{"formula": "FeCN2", "sg": "P63/mmc", "xc": "DFT-r2SCAN", "remark": "not the ground state", "volume [Å3/atom]": 10.3, "experimental value": "volume 10.87 Å³/atom (293 K, diffraction)"}
{"formula": "cesium rubidium fluoride Cs₃RbF₈", "sg": "Immm", "xc": "PET-MAD-S 1.6 (machine-learned potential)", "volume [Å3/atom]": 21.4}
{"formula": "Pb2VO4", "sg": "I4/mmm", "xc": "DFT-PBEsol", "volume [Å3/atom]": 13.3}
{"formula": "Pd2CuIn", "sg": "I4/mmm", "xc": "r2SCAN+SOC", "volume [Å3/atom]": 15.2}